Computed values

DFT-r2SCAN gives CsRbPdSi2 (P3m1) an enthalpy of formation of -0.1 eV/atom.
DFT-PBEsol predicts that RuFe3Cd4 (P4/mmm) has a volume of 15 Å^3/atom.
DFT-r2SCAN gives monoclinic Mg₄ZnCdO₆ (C2) an enthalpy of formation of -2.4 eV/atom.
DFT-r2SCAN predicts that orthorhombic Zr₈Au₄Zn₃Hg (Immm) has a near-Fermi-level density of states (DOS, window half-width ≈ 0.4 eV) of 0.881 states/eV per atom.
DFT (LDA) predicts that monoclinic GeH₂Br₂ (C2/m) (remark: doubtful: it relaxed to a cell whose proportions differ from the given one's by over 8%) has a conduction-band effective mass of 0.35 m₀.
PET-MAD-S 1.6 (machine-learned potential) predicts that B2 CdTe has a volume of 27 Å^3/atom. Experiment gives CdTe (F-43m) a volume of 34.01 Å³/atom (diffraction).
DFT-r2SCAN predicts that hexagonal LaCuGe (P6₃/mmc) has a volume of 22 Å^3/atom.
DFT-r2SCAN predicts that monoclinic MnNi₁₀ (C2/m) (+3.6% uniaxial strain along [010]) has a net magnetic moment μ of 0.9 μB per atom.
rSCAN gives tetragonal MnPt (P4/mmm) (remark: doubtful: it includes the strain energy of another functional's geometry) an enthalpy of formation of -0.7 eV/atom.
SOGGA predicts that KBaAs (F-43m) (on the lattice of KBaSb) has a compression modulus of 12 GPa.
PET-OMAD-S (machine-learned potential) gives a free-standing 2D crystal of NbWTe₄ (+2% uniaxial strain in its plane, at right angles to a shortest lattice vector) a total energy per atom referenced to zero strain of 2.675 meV per atom and a uniaxial stress (tension positive) of 1.157 N/m.
PET-OMat-S (machine-learned potential) predicts that monoclinic Cr₃W₂ (C2/m) has a GH of 117.8 GPa, an aggregate Young's modulus Y (VRH) of 305.3 GPa, a ν (Hill average) of 0.296, a longitudinal wave speed cL in a polycrystal of 5.631 km s⁻¹, a speed of sound (shear waves, polycrystal) of 3.030 km s⁻¹ and a θD from the mean sound velocity of 422.4 K.
r²SCAN+rVV10 predicts that hexagonal RuCo₅ (P6̄2m) (remark: doubtful) has a local orbital moment on the most magnetic species of 0.099 Bohr magnetons.
PET-OMat-S (machine-learned potential) predicts that Mn6NiAl (Pm-3) has a compression modulus of 167 GPa.
DFT-r2SCAN predicts that MnFeCoNi5 (Amm2) has a volume of 11 Å^3/atom.
MACE-MPA-0 (machine-learned potential) gives orthorhombic Fe₂Pd₅ (Immm) a volume of 15 Å^3/atom.
DFT-PBEsol predicts that tetragonal Ta₈Sb (I4/mmm) has a calculated energy gap of 0.0 eV.
WC predicts that tetragonal K₂MoOCl₅ (I4mm) (-2% uniaxial strain along [100]) has a highest spin moment of any atom of 0.818 Bohr magnetons.
vdW-DF2 predicts that cubic SeF₆ (Im3̄m) (at 6 GPa) has a c11 of 153.4 GPa, a c12 of 14.62 GPa and a c44 of -7.75 GPa.
DFT (LDA) predicts that trigonal BaSi₂ (P3̄m1) (-3% uniaxial strain along [1-100]) has a volume of 24 Å^3/atom. As measured, unstrained BaSi2 (P-3m1) has a volume of 25.20 Å³/atom (diffraction).
DFT-PBEsol gives tetragonal In₂BAl₂P₅ (I4̄m2) a calculated minimum direct band gap of 0.639 eV.
DD-RSH-CAM predicts that monoclinic In₄Se₅S₃ (Cm) (Cm order with 44% unlike pairs) has a calculated minimum direct band gap of 1.159 eV.
PBEsol+U gives FeTaNbO6 (Cm) (spins up-up-down) a net magnetic moment μ of 0.1 μB per atom.
PET-OMat-S (machine-learned potential) gives ScTaMo4 (C2/m) a softest optical mode frequency at q = 0 (negative if unstable) of 115.7 1/cm.
PET-OMat-S (machine-learned potential) gives monoclinic Fe₄CoSe₈ (C2/m) a volume of 17 Å^3/atom.
r²SCAN+D3(BJ) predicts that orthorhombic ZnSiO₃ (Pnma) has a calculated energy gap of 4.6 eV.
DFT-PBEsol predicts that rhombohedral MgZnSe₂ (R3m) (+2.4% biaxial strain in the (10-10) plane) has a conduction-band effective mass of 0.12 m₀.
PET-OMat-S (machine-learned potential) gives tetragonal RuPtAl₂ (P4/mmm) (remark: without LO-TO splitting) a maximum zone-center phonon frequency (no LO-TO splitting) of 321 1/cm.
SCAN predicts that Ta2NbRu3 (P4/mmm) has a near-Fermi-level density of states (DOS, window half-width ≈ 0.2 eV) of 0.620 states/eV per atom.
DFT-PBEsol gives Ba3Ge4 (Immm) a near-Fermi-level density of states (DOS, window half-width ≈ 0.2 eV) of 0.561 states/eV per atom.
DFT-PBEsol predicts that rhombohedral In₄Ga₃P₅As₂ (R3m) (on the lattice of In4Ga3P5Sb2) has a near-Fermi-level density of states (DOS, window half-width ≈ 0.4 eV) of 0.474 states/eV per atom.
DFT-r2SCAN gives monoclinic In₃Al₂P₃As₂ (Cm) a conduction-band effective mass of 0.11 m₀.